Computed values

Within r2SCAN+rVV10, Tl2WCl8 (C2/m) is found to have an atomic volume of 30.6 Å^3/atom.

orthorhombic Fr2 S2 V1 (Ibam) was studied in r2SCAN+rVV10, where its atomic volume equals 33.3 Å^3/atom.

Within r2SCAN meta-GGA, triclinic Fe2 V13 (P-1) is found to have an atomic volume of 12.8 Å^3/atom.

Within r2SCAN meta-GGA, rhombohedral sodium hexafluorogallate (R-3) is found to have an atomic volume of 12.5 Å^3/atom.

Within r2SCAN meta-GGA, cubic Ca1 Cu4 Zn1 (F-43m) is found to have an atomic volume of 14.6 Å^3/atom.

Mg2TiTaN4 (P2/m) was studied in r2SCAN meta-GGA, where its atomic volume equals 10.1 Å^3/atom.

Within r2SCAN meta-GGA, orthorhombic Ag4 La3 Si4 (Immm) is found to have an atomic volume of 22.0 Å^3/atom.

Within r2SCAN+rVV10, tetragonal Co1 Ga1 La2 Sb1 (P4/mmm) is found to have an atomic volume of 25.2 Å^3/atom.

monoclinic N6 Pu1 Sr3 Y2 (C2/m) was studied in r2SCAN meta-GGA, where its atomic volume equals 16.1 Å^3/atom.

Within r2SCAN meta-GGA, hexagonal Cd2 Na3 Pd3 (P-62m) is found to have an atomic volume of 19.5 Å^3/atom.

trigonal Ce1 Mn1 O8 P2 (P-3m1) was studied in r2SCAN+U, where its atomic volume equals 12.9 Å^3/atom.

monoclinic Ca3 Pd4 Sn7 (C2/m) was studied in r2SCAN meta-GGA, where its atomic volume equals 22.9 Å^3/atom.

rhombohedral Al3 Sc2 Zn1 (R-3m) was studied in r2SCAN meta-GGA, where its atomic volume equals 17.6 Å^3/atom.

Within r2SCAN meta-GGA, Rb2ThO3 (C2/m) is found to have an atomic volume of 20.2 Å^3/atom.

Within r2SCAN+rVV10, orthorhombic arsenic trifluoride (Pna2_1) is found to have an atomic volume of 15.0 Å^3/atom.

tetragonal Cu1 Mg1 O2 (I4_1/amd) was studied in r2SCAN+U, where its atomic volume equals 9.7 Å^3/atom.

monoclinic Cr1 Na2 Pu1 S4 (P2/m) was studied in r2SCAN meta-GGA, where its atomic volume equals 20.8 Å^3/atom.

Within r2SCAN meta-GGA, orthorhombic B1 Sc4 Se3 (Cmmm) is found to have an atomic volume of 19.1 Å^3/atom.

trigonal Cs1 F6 In1 Np1 (P312) was studied in r2SCAN+U, where its atomic volume equals 25.0 Å^3/atom.

YScZr2P4 (P2/m) was studied in r2SCAN meta-GGA, where its atomic volume equals 19.5 Å^3/atom.

monoclinic I2 S3 U2 (C2/m) was studied in r2SCAN+rVV10, where its atomic volume equals 26.6 Å^3/atom.

CsGdW2O8 (P-3m1) was studied in r2SCAN meta-GGA, where its atomic volume equals 21.9 Å^3/atom.

tetragonal Hf2 Ru1 Zn1 (P4/mmm) was studied in r2SCAN meta-GGA, where its atomic volume equals 17.3 Å^3/atom.

Within r2SCAN+rVV10, C14H10O2N4 (P-1) is found to have an atomic volume of 9.4 Å^3/atom. When it is measured, the volume is 10.11 Å³/atom (294 K, diffraction).

rhombohedral ordered Cs0.5Li0.5GaI4 (R-3) was studied in r2SCAN+rVV10, where its atomic volume equals 38.8 Å^3/atom.

Within r2SCAN meta-GGA, Mg8AuGa2 (C2/m) is found to have an atomic volume of 20.1 Å^3/atom.

Within r2SCAN meta-GGA, monoclinic Au5 Mn2 Pd5 (C2/m) is found to have an atomic volume of 15.9 Å^3/atom.

tetragonal Ru1 Si4 Zn1 (I4/mcm) was studied in r2SCAN meta-GGA, where its atomic volume equals 14.4 Å^3/atom.

orthorhombic diiron silicide (Pnma) was studied in r2SCAN meta-GGA, where its atomic volume equals 11.4 Å^3/atom.

monoclinic B2 Pd2 Rh3 (C2/m) was studied in r2SCAN meta-GGA, where its atomic volume equals 12.1 Å^3/atom.

Within r2SCAN meta-GGA, Ho5Ni2Bi (I4/mcm) is found to have an atomic volume of 24.2 Å^3/atom.

UCm4O10 (I4/m) was studied in r2SCAN meta-GGA, where its atomic volume equals 13.2 Å^3/atom.